Within HSE06@PBE, barium orthoplumbate (Ba₂PbO₄) [Pbam] is found to have a calculated bandgap energy of 2.33 eV. Experimentally, Ba2PbO4 (I4/mmm) has a band gap of 1.45 eV (powder, diffuse reflectance).

The neutral Co vacancy in SrCo₂P₂ [I4/mmm] (25-atom cell) was studied in PBEsol, where its average displacement of first-nearest-neighbor atoms away from the defect site equals -0.177 Å and its displacement d_max of the most displaced host atom equals 0.184 Å.

Within PBEsol, substitutional Ga on the Si site (site 1 of 2) in WSiC₂ [P3m1] (1 in 8) is found to have a lattice constant a of 3.123 Å, a cell length c of 11.01 Å, a ⟨d⟩ from the doped site to its 4 NNs of 1.997 Å and a volumetric strain based on volume per atom of 1.298 %.

Within PBE, Cu₃Al₂ [C2/m] is found to have a near-Fermi-level density of states (DOS, window half-width ≈ 0.2 eV) of 0.199 states/eV per atom.